rock-salt lanthanum monosulphide (No. 225) (biaxially strained by +1% in the (001) plane) was studied in r²SCAN, where its density of states within about 0.2 eV of the Fermi level equals 0.574 states/eV per atom, its mean Fermi velocity equals 6.991 10⁵ m/s, its Drude plasma energy (mean over directions) equals 5.730 eV, its Drude plasma energy (in the basal plane) equals 5.678 eV, its Drude plasma energy (along c) equals 5.832 eV and its resistivity times mean free path, ρλ (mean over directions) equals 11.46 10⁻¹⁶ Ω m². Within PBE+rVV10L, Mo3Ta2 (No. 166) is found to have a volume of 16.6 Å³/atom. Within TPSS, zinc-blende ZnSe is found to have a mean electron effective mass of 0.11 m_e. Experiment gives it an electron mass of 0.16 m_e (zone-centre band edge, estimated for 0 K). wurtzite carborundum (at 2 GPa) was studied in GGA-PBE, where its volume equals 10.4 Å³/atom. In experiments on SiC (P63mc) at ambient pressure, the volume is 10.34 Å³/atom (diffraction). zinc-blende aluminium antimonide (+3% uniaxial deformation along [110]) was studied in GGA-PBE, where its energy relative to the unstrained cell equals 6.062 meV/atom and its uniaxial stress, positive in tension equals 2.131 GPa. Within r²SCAN, SnAuMg (No. 186) is found to have a density of states within about 0.2 eV of the Fermi level of 0.326 states/eV per atom, a Drude plasma energy (mean over directions) of 6.094 eV, a Drude plasma energy (in the basal plane) of 6.317 eV, a Drude plasma energy (along c) of 5.621 eV, a resistivity times mean free path, ρλ (mean over directions) of 13.56 10⁻¹⁶ Ω m² and a resistivity times mean free path, ρλ (in the basal plane) of 12.75 10⁻¹⁶ Ω m². Within PBE+D3(BJ), CdCl2-type cadmium dibromide is found to have a lowest optical phonon at the zone centre (negative if imaginary) of 75.83 cm⁻¹, a mean lattice thermal conductivity at 300 K of 1.598 W/(m K), a lattice thermal conductivity across the c axis at 300 K of 2.075 W/(m K), a lattice thermal conductivity along the c axis at 300 K of 0.643 W/(m K) and a mean lattice thermal conductivity at 300 K with a single isotope of each element of 1.603 W/(m K). zinc-blende gallium monophosphide (biaxially strained by +2.4% in the (001) plane) was studied in SCAN, where its volume equals 20.8 Å³/atom. Experiment gives unstrained GaP (F-43m) a volume of 20.24 Å³/atom (diffraction). Within GLLB-SC, rock-salt strontium monotelluride (biaxially strained by +2.4% in the (110) plane) is found to have a calculated smallest direct gap of 3.912 eV. In experiments on unstrained SrTe (Fm-3m), the smallest direct gap is 3.6 eV (optical spectroscopy). V2TaCN2 (No. 156) was studied in PET-MAD-S 1.6 (machine-learned potential), where its lowest optical phonon at the zone centre (negative if imaginary) equals 157.8 cm⁻¹. Within PET-OMat-S (machine-learned potential), purple plague (AuAl2) (Fm-3m) is found to have a volume of 18.5 Å³/atom. In experiments on it, the volume is 18.00 Å³/atom (diffraction). YC6 (No. 221) was studied in TPSS, where its lowest optical phonon at the zone centre (negative if imaginary) equals -643.9 cm⁻¹. Pd3Mo (No. 139) was studied in PET-MAD-S 1.6 (machine-learned potential), where its bulk modulus equals 188 GPa. Within r²SCAN, ZrWTi2Ge4 (I-4m2) is found to have a density of states within about 0.2 eV of the Fermi level of 0.551 states/eV per atom. Within GGA-PBE, ScHfB4 (No. 47) is found to have a volume of 10.0 Å³/atom. Within PET-OMAD-S (machine-learned potential), wurtzite boron nitride ([11-20], [0001] shear strain component = +1.5%) is found to have a mean lattice thermal conductivity at 300 K of 662.4 W/(m K), a lattice thermal conductivity across the c axis at 300 K of 680.2 W/(m K), a lattice thermal conductivity along the c axis at 300 K of 626.7 W/(m K) and a mean lattice thermal conductivity at 300 K with a single isotope of each element of 1145 W/(m K). Measurements on unstrained BN (P63/mmc) find a thermal conductivity of 4.8 W/(m K) (along c, 295 K, time-domain thermoreflectance). Measurements on unstrained BN (adamantine) find a thermal conductivity of 760 W/(m K) (single crystal, 298 K). Measurements on unstrained BN (hexagonal, P63/mmc) find a thermal conductivity of 390 W/(m K) (in the basal plane, 298 K, bulk). Within MACE-MPA-0+D3(BJ) (machine-learned potential), w-aluminium nitride (at 3 GPa) is found to have a volume of 10.2 Å³/atom. Experimentally, AlN (P63mc) at ambient pressure has a volume of 10.43 Å³/atom (diffraction). cubic aluminium arsenide ((110) plane strained biaxially by +1.5%, remaining dimensions unchanged) was studied in GW (G0W0 from LDA), where its calculated smallest direct gap equals 2.198 eV. Experiment gives unstrained AlAs (zincblende, F-43m) a smallest direct gap of 3.14 eV (300 K, transmission). Pt2Ga3 (P-3m1) (+1.5% biaxial strain in the (0001) plane, other dimensions held) was studied in PBE+SOC, where its density of states within about 0.2 eV of the Fermi level equals 0.223 states/eV per atom. lithium zinc phosphide (LiZnP) (No. 216) was studied in TPSS, where its calculated band gap equals 1.21 eV. Experiment gives it a band gap of 2.04 eV (half-Heusler). cubic SrF2 (Fm-3m) (+1.5% biaxial strain in the (110) plane) was studied in WC, where its mean electron effective mass equals 0.51 m_e. Within PET-OMat-S (machine-learned potential), Ta2RhAl5 (P4/mmm) (remark: without LO-TO splitting) is found to have a highest zone-center phonon frequency of 336 cm-1. Sr3BaF8 (No. 221) was studied in PET-OMAD-S (machine-learned potential), where its volume equals 16.8 Å³/atom. Within GGA-PBEsol, B2 AuMg (No. 221) (-1.6% uniaxial deformation along [001]) is found to have a lowest optical phonon at the zone centre (negative if imaginary) of 202.7 cm⁻¹, a resistivity from phonons at 300 K (in the basal plane) of 5.721 μΩ cm, a resistivity from phonons at 300 K (along c) of 5.751 μΩ cm, an electron-phonon coupling constant λ of 0.372 and an electrons' mean free path at 300 K of 16.42 nm.